Crystal & Space group & Case & Method & Remark & Result & experiment \\
\hline
ordered Mg$_{0.25}$Zn$_{0.75}$O & C2/m & - & SevenNet-l3i5 (machine-learned potential) & - & energy of formation -1.65 eV per atom & - \\
silica & P1 & ε$_{biax}$ = -3.6% in the (001) plane, all other strains zero & non-SCC DFTB (tight binding) & - & energy relative to the unstrained cell 11.75 meV/atom; mean in-plane stress, positive in tension -3.145 GPa & - \\
ordered Sn$_{0.25}$Ge$_{0.75}$ & P3m1 & - & SevenNet-l3i5 (machine-learned potential) & - & volume 26.6 Å³ per atom & - \\
Be2Si & Fm-3m & - & r²SCAN & - & density of states within about 0.2 eV of the Fermi level 0.122 states/eV per atom & - \\
anti-CdCl2-type Cs2O & R-3m & +2.4% biaxial strain in the (0001) plane & HSE06@PBE & - & calculated band gap 2.26 eV & unstrained Cs2O (R-3m): band gap 2.0 eV (approximate) \\
Ba$_2$NbSnO$_6$ & P4/mmm & pressure: 10 GPa & PBEsol & - & volume 13.4 Å³ per atom & - \\
Ir$_2$PtNiSi$_4$ & Pm & biaxially strained by -1% in the (100) plane & SevenNet-0 (machine-learned potential) & - & energy relative to the unstrained cell 2.135 meV/atom; mean in-plane stress, positive in tension -2.390 GPa & - \\
ZrSiS & P4/nmm & -0.8% biaxial strain in the (110) plane & PET-MAD-S 1.6 (machine-learned potential) & without LO-TO splitting & top optical phonon 344 cm⁻¹ & unstrained ZrSiS (tetragonal PbFCl-type, P4/nmm): highest zone-centre phonon 347 cm⁻¹ (single crystal, 300 K, Raman spectroscopy) \\